In the lab, YN (Fm-3m) shows a volume of 14.50 Å³/atom (diffraction). WC predicts that B1 YN has a V/N of 14.4 Å³/atom.